PBE run on tetragonal MnFeNi2 intermetallic (I-4m2), (100) face, film thickness 3.6 Å finished: γ_surf = 1.94 J/m^2
r²SCAN+D4 run on trigonal Mg2H2O3 (P-3m1) finished: calculated max. energy gap near EF = 4.897 eV, calculated energy separation between the highest filled and lowest empty states = 4.897 eV
r²SCAN+rVV10 run on monoclinic Zr2TiNiSi4 (zirconium titanium nickel silicide) (Pm) (remark: doubtful: it includes the strain energy of another functional's geometry) finished: enthalpy of formation = -0.66 eV per atom
r²SCAN+D3(BJ)-ATM run on trigonal TiPBr (P3m1), atomically thin sheet, 5L finished: energy of cleavage = 0.37 J/m^2
PBE+D3 run on monoclinic Mg8S6TeSe (Pm) finished: enthalpy of formation = -1.41 eV per atom
LAK run on rhombohedral GaAlO3 (gallium aluminum oxide) (R3c), Si incorporated on the Ga sublattice, substituted fraction x = 1/8 (remark: doubtful: it includes the strain energy of another functional's geometry) finished: ΔE_sub = 1.95 eV
PBEsol run on Si3GeSn2 (P3m1) finished: cell parameter a = 4.136 Å, unit-cell parameter c = 10.13 Å, density = 4.361 g/cm^3, mean nearest-neighbour distance = 2.475 Å, Si–neighbour distance averaged over the 4 closest atoms = 2.509 Å
r²SCANh run on MgCdZn4O6 (Pmm2) finished: calculated max. energy gap near EF = 1.991 eV, calculated energy separation between the highest filled and lowest empty states = 1.991 eV
MACE-MPA-0 (machine-learned potential) run on hexagonal LaPd2Zn intermetallic (P63/mmc), neutral La vacancy, 32 atoms per supercell, pure elements as reference finished: formation energy E_f = 3.48 eV
HSE06 run on zinc-blende Si0.5Sn0.5, neutral Si vacancy, 32-atom supercell (remark: doubtful: the moment doesn't fit the electron count, so bands are partly filled on this k-mesh) finished: calculated max. energy gap near EF = 0.242 eV, calculated energy separation between the highest filled and lowest empty states = 0.000 eV, total magnetization of the cell = 0.513 Bohr magnetons, largest local magnetic moment (spin contribution) = 0.058 Bohr magnetons
PBEsol run on orthorhombic bismuth selenide (Pnma), Cr incorporated on the Bi sublattice (site 1 of 2), 12.5% Cr-doped finished: total magnetization of the cell = 3 Bohr magnetons, largest local magnetic moment (spin contribution) = 2.875 Bohr magnetons
PBEsol run on IrS2 (Pa-3), Fe substituting for Ir, 1 in 8 (remark: doubtful) finished: electronic density of states near the Fermi level (within about 0.4 eV) = 0.652 states/eV per atom
rev-vdW-DF2 run on orthorhombic selenium (Pbam) finished: atomic volume = 24.0 Å3/atom [experiment: Se (P21/c): volume 28.47 Å³/atom (173 K, diffraction)]
SevenNet-0 (machine-learned potential) run on trigonal TiTa2 intermetallic (P-3m1), (0001) face, film thickness 8.5 Å finished: γ_surf = 2.66 J/m^2
LDA run on TiSnO4 (Cmmm) finished: calculated min. direct gap = 1.659 eV
MACE-MPA-0 (machine-learned potential) run on Mo12CoPtAl2 (Fm-3) finished: K0 = 250 GPa
HSE06@PBE run on trigonal InGaAlN3 (indium gallium aluminum nitride) (P3m1), (11-20) face, film thickness 8.1 Å finished: calculated min. direct gap = 2.092 eV
GFN1-xTB (tight binding) run on InGaP2 (Cm) finished: shear modulus (VRH average) = 33.55 GPa, Hill-averaged Young's modulus = 87.14 GPa, νH = 0.299, empirically predicted hardness HV = 5.066 GPa, speed of sound (longitudinal, polycrystalline) = 5.240 km s⁻¹, vt (polycrystal) = 2.808 km s⁻¹
PBEsol run on LiAg3 (I4/mmm), (100) surface, 8.0 Å film finished: γ_surf = 1.01 J/m^2
WC run on tetragonal thallium gallium telluride (I4/mcm) finished: atomic volume = 30.0 Å3/atom [experiment: volume 30.48 Å³/atom (diffraction)]
r2SCAN run on antifluorite magnesium plumbide, Al incorporated on the Pb sublattice, 12.5% Al-doped finished: cell parameter a = 6.800 Å, average distance from the dopant site to its 8 nearest neighbors = 2.846 Å, relative change in volume per atom = -1.001 %
PET-MAD-S 1.6 (machine-learned potential) run on monoclinic SnSi3Ge2C2 (Cm) finished: vt (polycrystal) = 3.739 km s⁻¹, θD from elastic constants = 484.9 K
HSE06@PBE run on α-zirconium nitride bromide, atomically thin sheet, 2L finished: calculated VBM–CBM gap = 3.13 eV
PBE+D3(BJ) run on monoclinic ZrSnSe4 (zirconium tin selenide) (P2/m) finished: cell parameter a = 5.975 Å, unit-cell edge length b = 3.773 Å, unit-cell parameter c = 6.706 Å, density = 5.780 g/cm^3, mean nearest-neighbour distance = 2.698 Å, β (conventional cell) = 92.22 degrees